Simulation summary

rev-vdW-DF2 predicts that alpha-AuO2F6 (under 4.5 GPa) has a cell volume per atom of 11 Å^3/atom. Experiment gives AuO2F6 (P-1) at ambient pressure a volume of 13.06 Å³/atom (diffraction).
PBE gives delafossite AgAlO2 (R-3m) a cell volume per atom of 11 Å^3/atom. In the lab, AgAlO2 (P63/mmc) shows a volume of 11.09 Å³/atom (diffraction).
PBEsol predicts that In2AlGaS6 (P-6m2) has a cell volume per atom of 21 Å^3/atom.
GFN1-xTB (tight binding) gives trigonal Mo1 S3 Se1 W1 (P3m1) a cell volume per atom of 18 Å^3/atom.
SevenNet-l3i5 (machine-learned potential) gives monoclinic intermetallic RhCoNi2 (C2/m) a cell volume per atom of 12 Å^3/atom.
PET-OMat-S (machine-learned potential) gives Mn2SiO4 (Fd-3m) (remark: not the ground state) a cell volume per atom of 11 Å^3/atom. When Mn2SiO4 (Pnma) is measured, the volume is 11.62 Å³/atom (diffraction).
PBE+D3(BJ) predicts that CrO3 (Ama2) (-2.4% biaxial strain in the (001) plane) has a cell volume per atom of 14 Å^3/atom. Experimentally, unstrained CrO3 (Ama2) has a volume of 14.71 Å³/atom (diffraction).
r2SCAN predicts that monoclinic As3 Ga2 In4 Sb3 (C2) (uniaxial strain ε = +2.4% along [001]) has a cell volume per atom of 30 Å^3/atom.
PBEsol gives RuAg (P63/mmc) a cell volume per atom of 15 Å^3/atom.
PET-MAD-S 1.6 (machine-learned potential) gives w-BAs a cell volume per atom of 14 Å^3/atom. In experiments on BAs (F-43m), the volume is 13.63 Å³/atom (diffraction).
PBEsol gives rhombohedral lithium scandium sulfide LiScS2 (R-3m) (-2% (0001) biaxial strain) a cell volume per atom of 17 Å^3/atom.
r²SCAN+rVV10 predicts that trigonal Hf1 S1 Te1 (P3m1) has a cell volume per atom of 27 Å^3/atom.
rev-vdW-DF2 gives CdI2-type PtSe2 (under 2 GPa) a cell volume per atom of 20 Å^3/atom. When PtSe2 (P-3m1) at ambient pressure is measured, the volume is 20.18 Å³/atom (diffraction).
EAM (force field) gives cubic intermetallic NiCu3 (Pm-3m) a cell volume per atom of 12 Å^3/atom.
SevenNet-l3i5 (machine-learned potential) gives trigonal hafnium tungsten aluminum carbide Hf3W3Al2C4 (P3m1) a cell volume per atom of 14 Å^3/atom.
PBE+D3(BJ) predicts that trigonal hafnium zirconium niobium sulfide Hf2ZrNbS8 (P-3m1) has a cell volume per atom of 21 Å^3/atom.
PBEsol predicts that cubic intermetallic Li2AgIn (F-43m) has a cell volume per atom of 17 Å^3/atom. Experiment gives Li2AgIn (F-43m) a volume of 17.74 Å³/atom (diffraction).
MACE-MPA-0 (machine-learned potential) gives orthorhombic ytterbium silicide YbSi (Cmcm) a cell volume per atom of 23 Å^3/atom.
r2SCAN predicts that monoclinic C5 Ge2 Si4 Sn3 (Cm) has a cell volume per atom of 15 Å^3/atom.
optB88-vdW predicts that tetragonal ordered In0.75Ga0.25Te (I422) (uniaxial strain ε = -2.4% along [001]) has a cell volume per atom of 33 Å^3/atom.
PET-OMAD-S (machine-learned potential) predicts that rock-salt AgBr (Fm-3m) has a cell volume per atom of 23 Å^3/atom. In the lab, it shows a volume of 24.04 Å³/atom (diffraction).
MACE-MPA-0 (machine-learned potential) gives monoclinic ordered Mg0.75Zn0.25O (C2/m) (C2/m-type order, 42% pairs of dissimilar atoms) a cell volume per atom of 10 Å^3/atom.
PET-OMat-S (machine-learned potential) predicts that GdRu2 (Fd-3m) has a cell volume per atom of 18 Å^3/atom.
rigid-ion Morse (force field) predicts that orthorhombic O6 Si2 Zr1 (C222) (+1.2% (001) biaxial strain) has a cell volume per atom of 18 Å^3/atom.
PBE gives tetragonal barium calcium niobium oxide BaCaNb2O6 (P4/mmm) a cell volume per atom of 14 Å^3/atom.
PET-OMat-S (machine-learned potential) gives tetragonal silver copper iodide AgCu2I3 (I-4m2) a cell volume per atom of 30 Å^3/atom.
SevenNet-l3i5 (machine-learned potential) gives rhombohedral ordered EuSe0.5Te0.5 (R-3m) (-1.6% (0001) biaxial strain) a cell volume per atom of 32 Å^3/atom.
PBEsol predicts that Rh (under 10 GPa) has a cell volume per atom of 13 Å^3/atom. When Rh (Fm-3m) at ambient pressure is measured, the volume is 13.75 Å³/atom (diffraction).
PET-MAD-S 1.6 (machine-learned potential) predicts that monoclinic As1 Ga1 In3 N3 (Pm) has a cell volume per atom of 17 Å^3/atom.
PBE predicts that ScInAlN3 (Imm2) (-1.5% uniaxial strain along [100]) has a cell volume per atom of 11 Å^3/atom.
r2SCAN predicts that tetragonal O4 Si1 Zr1 (P4/mmm) has a cell volume per atom of 9 Å^3/atom. When O4 Si1 Zr1 (I41/amd) is measured, the volume is 10.86 Å³/atom (diffraction).
PET-OMat-S (machine-learned potential) gives orthorhombic lead zirconium tin oxide Pb2ZrSnO6 (Amm2) (under 6 GPa) a cell volume per atom of 14 Å^3/atom.